[Stillinger-Weber (force field)] HgZn3S3Te (R3m), +0.8% uniaxial strain along [1-100] (remark: without LO-TO splitting): top zone-centre optical mode = 452 cm-1
[DFT (r2SCAN)] InAuNiSn (P3m1), +0.75% biaxial strain in the (11-20) plane: unit-cell edge length a = 4.165 Å, cell parameter along the c axis = 5.277 Å, density = 10.34 g/cm^3, mean NN distance = 2.632 Å, smallest first-neighbour distance of indium = 2.661 Å, longest In bond length in the first coordination shell = 2.821 Å
[r2SCAN+D3(BJ)] L12 AlPt₃: formation energy per atom = -0.7 eV/atom; vs experiment: AlPt3 (P4/mbm): formation enthalpy = -280 kJ/mol (quoted from the de Boer 1988 and Pretorius 1991 compilations)
[hybrid DFT (HSE06)] CuPt-type In₀.₅Al₀.₅P: theoretical smallest valence-to-conduction band gap at the same k-point = 2.464 eV; vs experiment: In0.5Al0.5P (zincblende random alloy, F-43m): smallest direct gap = 2.6 eV (film, low-temperature optical absorption)
[DFT (PBEsol)] Mg2CdSe2Te (Cmc21): conduction-band effective mass = 0.15 m0
[DFT (PBEsol)] BaCaZnSn (F4̄3m) (remark: without LO-TO splitting): top zone-centre optical mode = 135 cm-1
[SG4] BaHOBr (P6₃mc): lowest q = 0 optical phonon frequency ν_opt (minus sign if imaginary) = 18.83 cm-1, average ε∞ = 3.077, long-wavelength index of refraction (isotropic average) = 1.754, linear birefringence (e-ray index minus o-ray index) = 0.003
[r2SCAN+D3(BJ)] Na₂YScSe₂S₂ (P2/m) (remark: doubtful: it includes the strain energy of another functional's geometry): enthalpy of mixing ΔH_mix from the P2/m end members Na₂YScSe₄ and Na₂YScS₄ = 4.665 meV per atom
[DFT (PBEsol)] Ba₂SrO₃ (Immm), +3% uniaxial strain along [010], other dimensions held: theoretical bandgap = 2.3 eV
[r2SCAN+rVV10] bcc K: D(E) averaged from about 0.2 eV below to about 0.2 eV above EF = 0.700 states/eV per atom, mean carrier speed at the Fermi energy = 8.916 10⁵ m/s
[SevenNet-l3i5 (machine-learned potential)] FeRh₃Al₂ (P4/mmm): formation energy per atom = -0.7 eV/atom
[hybrid DFT (HSE06)] Zr₃Rh (Pm3̄n): D(E) averaged from about 0.2 eV below to about 0.2 eV above EF = 1.026 states/eV per atom, C11 = 127.9 GPa, C12 = 131.1 GPa, C44 = -117.8 GPa
[DFT (PBEsol)] CdHgSeTe (P3m1) (remark: without LO-TO splitting): top zone-centre optical mode = 178 cm-1
[MS-B86bl] CsNa2P (R3m): hole effective mass (harmonic mean over directions) = 0.794 m0
[PET-OMat-S (machine-learned potential)] ZrTa₂C (Cmmm): Voigt–Reuss–Hill shear modulus = 61.33 GPa, VRH-averaged elastic modulus E = 165.9 GPa, Poisson's ratio from the Hill-averaged bulk and shear moduli = 0.352, polycrystalline P-wave velocity = 4.787 km s⁻¹, transverse sound velocity vt of the polycrystalline aggregate = 2.284 km s⁻¹, Debye temperature from elastic constants = 300.9 K
[hybrid DFT (HSE06)] CaPbCdO₂I₂ (Cm): theoretical bandgap = 3.7 eV
[DFT (PBEsol)] TiWTaC₃ (Imm2): formation energy per atom = -0.6 eV/atom
[PET-OMat-S+D3(BJ) (machine-learned potential)] Mg₂CdZnS₄ (P4̄2m): mean atomic volume = 22 Å³/atom
[DFT (r2SCAN)] Ga4NP2Sb (P3m1), -2% uniaxial strain along [1-100]: D(E) averaged from about 0.2 eV below to about 0.2 eV above EF = 0.102 states/eV per atom, strain energy = 2.505 meV per atom, tension-positive uniaxial stress = -2.144 GPa
[DFT (PBEsol)] TiSi₂C₃ (P6₃mc), +2% uniaxial strain along [0001] (remark: without LO-TO splitting): top zone-centre optical mode = 827 cm-1
[DFT (PBEsol)] TiTaN (P4/mmm): formation energy per atom = -1.2 eV/atom
[DFT (PBEsol)] CsK₂RbAu₂P₂ (Pm): bulk modulus = 22 GPa
[PET-OMat-S (machine-learned potential)] BaSiN₂ (I4̄2d), +1.6% biaxial strain in the (110) plane: mean atomic volume = 15 Å³/atom; vs experiment: unstrained BaSiN2 (Cmce): volume = 15.09 Å³/atom (150 K, diffraction)
[HISS] ZnO (F-43m): theoretical bandgap = 3.3 eV; vs experiment: band gap = 3.27 eV (zinc blende)
[hybrid DFT (HSE06)] YAgSe₂ (P2/m) (remark: doubtful): hole effective mass (harmonic mean over directions) = 0.655 m0
[rVV10] ZrTiVS₆ (P3m1) (remark: without LO-TO splitting): top zone-centre optical mode = 365 cm-1
[r2SCAN+D3(BJ)] ordered MoSe₀.₅Te₁.₅ (Pm): formation energy per atom = -0.4 eV/atom
[LDA+U] YLuVAsO8 (I-4m2): mean atomic volume = 13 Å³/atom
[DD-r2SCANH] Sc₄TiO₈ (C2/m), +0.75% biaxial strain in the (010) plane: theoretical smallest valence-to-conduction band gap at the same k-point = 5.378 eV
[DFT (PBEsol)] chalcopyrite MgSiP₂: mean atomic volume = 21 Å³/atom; vs experiment: volume = 20.65 Å³/atom (diffraction)
[DFT (PBEsol)] CsRb2MgBr5 (Immm), -0.75% biaxial strain in the (100) plane (remark: without LO-TO splitting): top zone-centre optical mode = 233 cm-1
[DFT (r2SCAN)] HfSi2GeO8 (Cmm2) (remark: doubtful): average lattice thermal conductivity at 300 K = 7.622 W m-1 K-1, average lattice thermal conductivity of the isotopically pure crystal at 300 K = 7.667 W m-1 K-1